TlFeF4 in P2_1/m
functional: r2SCAN+U
shear modulus: 19 GPa
Young's modulus: 48 GPa

dicopper selenide in P-1
functional: r2SCAN+rVV10
formation energy: -0.11 eV/atom
experiment: Cu2Se (P21/c): formation enthalpy -65.7 kJ/mol (powder, 298.15 K, EMF)

chalcopyrite BeSnAs2, temperature: 600, bands: hse06, carriers: electrons, doping: 19
functional: phonons at Γ and the response to a field (r2SCAN+rVV10)
static dielectric constant used in AMSET: 13.2
effective polar optical phonon energy: 28 meV

ReAlGe in I4mm
functional: hybrid DFT (HSE06)
computed Eg (direct): 1.12 eV

Cs2MnAl(CN)6 in Fm-3m
functional: DFT (r2SCAN)
ε_elec from r2SCAN: 3.56

rubidium hyperoxide in I4/mmm
functional: r2SCAN+rVV10
photon-energy span of the optically clear window above the lowest-lying plasmon mode: 4.21 eV
CIE 1976 a,b chroma: 1
lightness index L*: 25
CIELAB a*: -1
yellowness (b*): 0.0
minimum plasma frequency over polarization directions: 0.13 eV

TiNb2 in P-3m1
functional: r2SCAN+D4
mean atomic volume: 17.6 A^3/atom

Cs2InAsTe in Ima2
functional: hybrid DFT (HSE06)
computed Eg (direct): 2.05 eV
bandgap calculated with spin–orbit coupling (SOC): 2.02 eV

ZrWO4 in I4_1/amd
functional: r2SCAN+U
mean atomic volume: 10.6 A^3/atom

Cs2Sn2Te5 in C2/c, (130) surface plane
functional: r2SCAN+rVV10
surface formation energy: 0.21 J/m^2

CaCu2SnGeTe4 in P1, (011) surface plane
functional: r2SCAN+rVV10
surface formation energy: 0.40 J/m^2

SnTa2MoTeSe2S3 in P-1
functional: r2SCAN, of the electrons alone, at long wavelengths
real part of the refractive index: 3.848
linear birefringence: 0.537

Cs2InSnF6 in Fm-3m
functional: DFT (PBEsol)
formation energy: -2.39 eV/atom

HfZr2N in Cmc21
functional: Eliashberg theory (on r2SCAN's linear response, with PBEsol's spin-orbit correction)
Sommerfeld coefficient γ (r2SCAN, SOC-corrected where applicable): 7.20 mJ/(mol K²)
anisotropic Migdal–Eliashberg critical temperature Tc (r²SCAN, SOC-corrected where applicable): 0.0 K
electron-phonon mass enhancement parameter λ: 0.32
superconducting critical temperature Tc from the isotropic Eliashberg equations: 0.0 K
electron–phonon coupling constant times mean square phonon energy (r2SCAN, including any spin–orbit correction): 228 meV²
logarithmic average phonon frequency ω_log in r2SCAN, including any spin-orbit correction: 20.0 meV

TcRu in Pmma
functional: DFT (r2SCAN)
bulk modulus B: 332 GPa

TlYO3 in P-3c1
functional: r2SCAN, of the electrons alone, at long wavelengths
linear birefringence: 0.113
real part of the refractive index: 2.212

hexagonal yttrium sulfofluoride
functional: DFT (r2SCAN)
computed energy gap: 3.00 eV

Li3Nb5O14 in R3
functional: hybrid DFT (HSE06)
εs: 44.9

Na2ZnSnSe4 in I-42m, start: r²SCAN
functional: GW (G₀W₀@r2SCAN)
computed energy gap: 2.86 eV

zirconium(II) bromide in P6_3/mmc
functional: HSE06+D3
computed Eg (direct): 1.90 eV
bandgap calculated with spin–orbit coupling (SOC): 1.00 eV
mass per unit volume: 5.94 g/cm3
decomposition energy (negative if stable): -88 meV/atom
experiment: ZrBr2 (phase not stated): density 5 g/cm³

Sn20Te9S30Cl20 in P1, gap: HSE06, wavelength: 193, period: 100, width: 30, height: 150
functional: r2SCAN+rVV10 with the gap of HSE06, with independent particles
index of refraction of the film at 193 nm: 2.25
k (film, λ = 193 nm): 1.56

La4LuBiV6O24 in I-4m2
functional: DFT (r2SCAN)
net spin moment: 0.00 μ_B/atom

Rb2Mn2O3 in P21/c, temperature: 300
functional: Boltzmann equation in PET-OMat, on a structure that the potential relaxed and DFT didn't
orientationally averaged κph at T = 300 K from the BTE with MLIP force constants: 1.66 W m⁻¹ K⁻¹
largest principal value of the lattice thermal conductivity tensor at 300 K (machine learning interatomic potential, phonon BTE): 1.88 W m⁻¹ K⁻¹
smallest principal value of the MLIP-based BTE lattice thermal conductivity tensor at 300 K: 1.41 W m⁻¹ K⁻¹
lattice thermal conductivity anisotropy ratio κ_max/κ_min at 300 K (BTE, machine-learned potential): 1.33
mean lattice contribution to the thermal conductivity at 300 K with all elements monoisotopic (Boltzmann equation, machine-learnt potential): 1.66 W m⁻¹ K⁻¹
MLIP-BTE average phonon linewidth normalized by frequency at 300 K: 4.50 %

delafossite AgCrO2 in R-3m
functional: DFT (r2SCAN)
strongest IR peak position: 484 cm⁻¹
IR intensity of the strongest mode: 1666 km/mol per formula unit
total integrated infrared absorption intensity per unit volume: 46.96 km/mol per Å³
ratio of strongest-line to total infrared intensity (I_max/I_tot): 75 %
highest Γ-point phonon frequency without LO–TO splitting: 632 cm⁻¹